Computed values

r2SCAN meta-GGA run on Ba2Pd4AuSn3 (P-4m2), Si substituting for Sn (5-fold site), 8.33% Si finished: lattice parameter a = 4.693 angstrom, c-axis length = 10.79 angstrom, avg. dopant–NN distance (5 neighbors) = 2.409 angstrom, relative change in mean atomic volume = -1.429 %
r2SCAN meta-GGA run on ZrRhCuSi2 (I-4m2) finished: lattice parameter a = 3.774 angstrom, c-axis length = 10.33 angstrom
r2SCAN meta-GGA run on Ge3N4 (I41/amd), substitutional Nb on the Ge site (Nb_Ge) (4-fold site), 1 out of 12 finished: lattice parameter a = 5.863 angstrom, c-axis length = 8.314 angstrom, avg. dopant–NN distance (4 neighbors) = 1.983 angstrom, relative change in mean atomic volume = 2.769 %
r2SCAN meta-GGA run on InAlO3 (R3c) finished: lattice parameter a = 5.141 angstrom, c-axis length = 13.33 angstrom
HSE06 hybrid DFT run on SrHI, substitutional S on the I site (S_I) in a sheet, 1 out of 8 finished: lattice parameter a = 4.232 angstrom, height difference Δz between the highest and lowest atoms = 5.905 angstrom, avg. dopant–NN distance (8 neighbors) = 3.064 angstrom, change in the in-plane area per atom = -1.279 %
r2SCAN meta-GGA run on Pt3B2 (R-3c), C substituting for B, 1 in 16 finished: lattice parameter a = 5.923 angstrom, c-axis length = 12.11 angstrom, avg. dopant–NN distance (7 neighbors) = 2.265 angstrom, relative change in mean atomic volume = -0.084 %
r2SCAN meta-GGA run on GeS2 (Fdd2) finished: lattice parameter a = 11.20 angstrom, cell parameter along the b axis = 22.71 angstrom, c-axis length = 7.916 angstrom; vs experiment: a = 11.66, b = 22.34, c = 6.86 Å (diffraction, on the paper's own axes)
DFT (PBEsol) run on Fe4Pt3Ni (C2/m), substitutional Co on the Pt site (Co_Pt) (next to 8 Fe, 2 Ni and 2 Pt), with 8.33% cobalt finished: lattice parameter a = 8.231 angstrom, cell parameter along the b axis = 3.712 angstrom, c-axis length = 7.405 angstrom, avg. dopant–NN distance (12 neighbors) = 2.561 angstrom, relative change in mean atomic volume = -1.240 %
r2SCAN meta-GGA run on Cu2In3 (P-3m1), substitutional Zn on the In site (Zn_In) (11-fold site), 1 out of 18 finished: lattice parameter a = 4.493 angstrom, c-axis length = 5.407 angstrom, avg. dopant–NN distance (11 neighbors) = 2.886 angstrom, relative change in mean atomic volume = -1.834 %
r2SCAN meta-GGA run on ordered Ge0.6Si0.4 (Imm2), substitutional Sn on the Si site (Sn_Si) (site 2 of 4), 1 out of 20 finished: lattice parameter a = 3.955 angstrom, cell parameter along the b axis = 3.957 angstrom, c-axis length = 27.97 angstrom, avg. dopant–NN distance (4 neighbors) = 2.584 angstrom, relative change in mean atomic volume = 1.219 %
HSE06 hybrid DFT run on Mg2AgAlS4 (I-42m), substitutional Ca on the Mg site (Ca_Mg), 1 out of 16 finished: lattice parameter a = 5.749 angstrom, c-axis length = 10.79 angstrom, avg. dopant–NN distance (4 neighbors) = 2.669 angstrom, relative change in mean atomic volume = 1.033 %
r2SCAN meta-GGA run on wurtzite BeO (P63mc), Sb substituting for Be, 1 in 24 finished: lattice parameter a = 2.744 angstrom, c-axis length = 4.496 angstrom, avg. dopant–NN distance (4 neighbors) = 2.159 angstrom, relative change in mean atomic volume = 6.534 %
r2SCAN meta-GGA run on Co5BSi2 (I4/mcm) finished: lattice parameter a = 8.550 angstrom, c-axis length = 4.343 angstrom, density = 7.566 g/cc, avg. NN distance rNN = 2.177 angstrom, minimum distance between any two atoms = 2.156 angstrom; vs experiment: a = 8.62, c = 4.25 Å
HSE06 hybrid DFT run on MgPb2S3 (Immm) finished: lattice parameter a = 3.969 angstrom, cell parameter along the b axis = 5.820 angstrom, c-axis length = 12.30 angstrom, density = 6.251 g/cc, avg. NN distance rNN = 2.746 angstrom, minimum distance between any two atoms = 2.639 angstrom
r2SCAN meta-GGA run on SrMgCu10 (Pmmm) finished: lattice parameter a = 4.054 angstrom, cell parameter along the b axis = 4.990 angstrom, c-axis length = 8.647 angstrom
r2SCAN meta-GGA run on Lu2BiO2 (I4/mmm) finished: lattice parameter a = 3.791 angstrom, c-axis length = 13.22 angstrom, density = 10.33 g/cc, avg. NN distance rNN = 2.441 angstrom, minimum distance between any two atoms = 2.179 angstrom; vs experiment: a = 3.808 Å (powder)
r2SCAN meta-GGA run on SrRh6Ge3Si (P-6m2) finished: lattice parameter a = 7.154 angstrom, c-axis length = 3.829 angstrom
r2SCAN meta-GGA run on La3Rh18Ga2Si10 (C2), dopants on mutually distant sites finished: lattice parameter a = 10.40 angstrom, cell parameter along the b axis = 12.18 angstrom, c-axis length = 8.018 angstrom, closest separation of the Ga atom pair = 4.293 angstrom
HSE06 hybrid DFT run on Ga5Al2N7 (R3m), substitutional In on the Ga site (In_Ga) (site 1 of 5), with 5% indium finished: lattice parameter a = 3.166 angstrom, c-axis length = 54.32 angstrom, avg. dopant–NN distance (4 neighbors) = 2.084 angstrom, relative change in mean atomic volume = 1.219 %
r2SCAN meta-GGA run on RuRh2NiAl4 (P4mm) finished: lattice parameter a = 2.978 angstrom, c-axis length = 11.62 angstrom, density = 7.634 g/cc, avg. NN distance rNN = 2.534 angstrom, minimum distance between any two atoms = 2.495 angstrom
r2SCAN meta-GGA run on MnPdO4 (P21/c), substitutional Cu on the Pd site (Cu_Pd), 1 out of 6 finished: lattice parameter a = 5.412 angstrom, cell parameter along the b axis = 4.361 angstrom, c-axis length = 5.398 angstrom, avg. dopant–NN distance (6 neighbors) = 1.952 angstrom, relative change in mean atomic volume = -0.715 %
r2SCAN meta-GGA run on CuIn2S2Se2 (C2) finished: lattice parameter a = 7.760 angstrom, cell parameter along the b axis = 11.43 angstrom, c-axis length = 5.505 angstrom
DFT (PBEsol) run on HgAs2 (P-3m1), substitutional Al on the Hg site (Al_Hg), with 16.7% aluminum finished: lattice parameter a = 3.552 angstrom, c-axis length = 6.547 angstrom, avg. dopant–NN distance (6 neighbors) = 2.961 angstrom, relative change in mean atomic volume = 8.101 %
r2SCAN meta-GGA run on Zn8SSe7 (P1), Fe substituting for Zn (site 3 of 6), 1 in 24 finished: lattice parameter a = 6.884 angstrom, cell parameter along the b axis = 7.650 angstrom, c-axis length = 7.643 angstrom, avg. dopant–NN distance (4 neighbors) = 2.451 angstrom, relative change in mean atomic volume = 0.080 %